Simulation summary

crystal & space group & case & method & cell volume per atom [Å³/atom] & experiment \\
\hline
CO2 & P6222 & at 3 GPa & LDA & 8 & CO2 (Pa-3) at ambient pressure: volume 14.82 Å³/atom (150 K, diffraction) \\
trigonal ordered In$_{0.5}$Al$_{0.5}$N & P3m1 & P3m1-ordered, unlike-pair fraction 50% & PBE & 13 & - \\
WC-type MoN & - & -1% (10-10) biaxial strain & SevenNet-0 (machine-learned potential) & 10 & unstrained MoN (P63mc): volume 10.01 Å³/atom (diffraction) \\
ScSn3Si4 & Pm-3m & +1.5% biaxial strain in the (001) plane & GFN1-xTB (tight binding) & 19 & - \\